ZnSe with 33% ZnTe, doped with 10^17 cm⁻³ As, grown at 800 °C with anion share 0.5 was studied in HSE (33% exact exchange) defect energies in mass action (remark: in holes, at the solubility limit), where its base-10 logarithm of the doping limit per cm³ equals 14.50.

Within BEEF-vdW, SrTbAl4 (space group R-3m) is found to have a volume of 22 Å3/atom.

Within r2SCAN, Ba2CaBiO6 (space group Fm-3m) is found to have a volume of 16 Å3/atom.

Within PBEsol, AlSb/InSb (cation first, ε = −1% in InSb) is found to have a strain magnitude in the barrier of 4.80 %.

Within VASP (PBEsol with hybrid band edges), GaN incorporating 48% AlN and 10^15.2 magnesium atoms per cm³, grown at 1180 °C with anion share 1 under a hydrogen pressure of 10^0 bar and subsequently heat-treated at 900 °C (remark: hydrogen from H2 or its compound with the anion, whichever gives it the lower chemical potential) is found to have an acceptor level above the valence band maximum of 0.860 eV.

WSe2:Nb ([Nb] = 10^20.3 cm⁻³, growth temperature 950 °C, anion share 0.7) was studied in HSE06 defect energies in mass action (remark: an upper limit), where its log₁₀(compensating charge density/cm⁻³) equals 12.

Within r2SCAN, the (0001) face of CaLu2Cu3Si3 (space group P-6m2) (alternate slab termination) is found to have a surface energy σ of 1.2 J/m^2.

Within r2SCAN, U2Fe4GeSi3 (space group Amm2) is found to have a volume of 16 Å3/atom.

Within r2SCAN, BaTiGe3O9 (space group P-6c2) is found to have a total magnetic moment per atom of 0.0 Bohr magnetons per atom.

Within our DFT code (r2SCAN), GaP:Be ([Be] = 10^17.1 cm⁻³, growth temperature 750 °C, anion share 0.69) is found to have a common logarithm of the number of holes per cubic centimeter of 17.07 and a μ − μ_sat of -0.907 eV.

Within HSE06, TlAlS2 (space group C2/m) is found to have a computed band gap of 2.9 eV.

Within HSE06, Cs2SnF6 (space group P-3m1) is found to have a computed lowest direct bandgap of 8.05 eV.

Within r2SCAN, LaAgSi (space group P-62m) is found to have a ΔHf of -0.6 eV atom⁻¹.

Within DD-r2SCANH with spin-orbit coupling, CuCdI3 (space group P-3m1) is found to have a computed band gap of 2.5 eV.

Lu2OsIr (space group Fm-3m) was studied in r2SCAN, where its mass density equals 16.54 g/cc, its ΔE vs. competing phases equals 109 meV/atom, its crystal binding energy relative to isolated atoms equals 6.61 eV atom⁻¹ and its DOS(EF) equals 0.43 per eV per atom.

ThPt (space group Cmcm) was studied in PBE, where its mass density equals 14.27 g/cc, its ΔE vs. competing phases equals -116 meV/atom, its crystal binding energy relative to isolated atoms equals 7.12 eV atom⁻¹ and its DOS(EF) equals 0.67 per eV per atom.

The (11-20) face of YMgGeI (space group P3m1) was studied in r2SCAN, where its surface energy σ equals 0.7 J/m^2.

YMgI5 (space group I4/m) was studied in r2SCAN+rVV10, where its computed band gap equals 2.9 eV.

A H interstitial defect (H_i) in Sm2O3 (space group P-3m1) was studied in r2SCAN (remark: 4f moments left out), where its binding energy of a single interstitial H atom equals -2.25 eV, its lattice volume expansion due to a single hydrogen interstitial equals 9.5 Å3 and its change in total cell magnetisation on addition of one hydrogen atom equals 1 μ_B.

GdFeBr (space group P-3m1) was studied in r2SCAN+rVV10 (remark: the magnetic order is undecided), where its maximum local magnetic moment equals 7.25 μ_B, its μ0M equals 0.96 T, its modulus of the electron spin polarization P(EF) equals 61 % and its E(lowest non-FM order) − E(FM) equals -145 meV per magnetic atom.

AlAsO4 (space group R32) was studied in r2SCAN+rVV10, where its total magnetic moment per atom equals 0.0 Bohr magnetons per atom.

Within r2SCAN, Tm5Pd2Tl (space group Cmcm) is found to have a ΔHf of -0.6 eV atom⁻¹.

Within our DFT code (r2SCAN), CuGaSe2 doped to 10^19 cm⁻³ with beryllium and prepared at a growth temperature of 530 °C, a copper share of 1 and an anion share of 1 is found to have an acceptor level above the valence band maximum of 0.0408 eV.

half-Heusler LuNiSb (space group F-43m) was studied in HSE06, where its computed lowest direct bandgap equals 1.48 eV.

Within r2SCAN, ordered Na0.2Li0.8H (space group I4/m) is found to have a mass density of 1.00 g/cc, a ΔE vs. competing phases of 35 meV/atom and a crystal binding energy relative to isolated atoms of 2.30 eV atom⁻¹.

Within r2SCAN+rVV10, ZnBeO2 (space group Pna21) is found to have a total magnetic moment per atom of 0.0 Bohr magnetons per atom.

Within r2SCAN, Y5Pd2Bi (space group I4/mcm) is found to have a volume of 26 Å3/atom.

Experiment gives ZrOs2 (P63/mmc) a volume of 16.57 Å³/atom (diffraction). Within PBE, ZrOs2 (space group P63/mmc) is found to have a volume of 17 Å3/atom.

Cs4Mo3O10(OH)2 (space group P1) was studied in r2SCAN, where its ΔHf equals -2.1 eV atom⁻¹.

Within our DFT code (r2SCAN), carbon-doped GaP with a dopant concentration of 10^19.45 cm⁻³, annealed at 550 °C after growth at 845 °C, an anion share of 0.5 and a hydrogen pressure of 10^0 bar is found to have a common logarithm of the number of holes per cubic centimeter of 18.63, an acceptor level above the valence band maximum of 0.0392 eV and a μ − μ_sat of 1.46 eV.

LaUO4 (space group R-3m) was studied in r2SCAN, where its total magnetic moment per atom equals 0.0 Bohr magnetons per atom.

ZnPtF6 (space group R-3) was studied in r2SCAN, where its self-trapping energy for holes equals 0.64 eV and its energy of the self-trapped hole level above the valence band maximum equals 1.57 eV.